According to r2SCAN, CdO in I4/mcm has a volume of 17.2 Å³/atom. Measurements on CdO (Fm-3m) find a volume of 12.94 Å³/atom (diffraction). At the HSE06 level, La6PdPt3Ge4 in C2 shows a volume of 25.4 Å³/atom. According to PET-MAD-S 1.6+D3(BJ) (machine-learned potential), ordered Si0.75Ge0.25S2 in P1 has a volume of 23.3 Å³/atom. At the HSE06 level, Ge in P4_2/mnm shows a volume of 26.1 Å³/atom. In the lab, Ge (Fd-3m) shows a volume of 22.63 Å³/atom (298 K, diffraction). According to LDA, TiBr2Cl in Ama2 has a volume of 24.0 Å³/atom. According to HSE06, PbCO3 in R32 has a volume of 15.1 Å³/atom. Measurements on PbCO3 (Pnma) find a volume of 13.54 Å³/atom (diffraction). At the SCAN+rVV10 level, HfS2Br2 in C2/m shows a volume of 25.6 Å³/atom. According to r2SCAN, Y3Pd4Ga4 in Immm has a volume of 18.9 Å³/atom. According to r2SCAN, Ta3Ir in Pm-3n has a volume of 17.0 Å³/atom. According to r2SCAN, KNaCu2S2 in Imm2 has a volume of 19.8 Å³/atom. At the r2SCAN level, SrPtAl3 in Fmm2 shows a volume of 20.8 Å³/atom. At the MACE-MPA-0 (machine-learned potential) level, L21 Ni2CuSn shows a volume of 13.3 Å³/atom. Experiment gives it a volume of 13.05 Å³/atom (diffraction).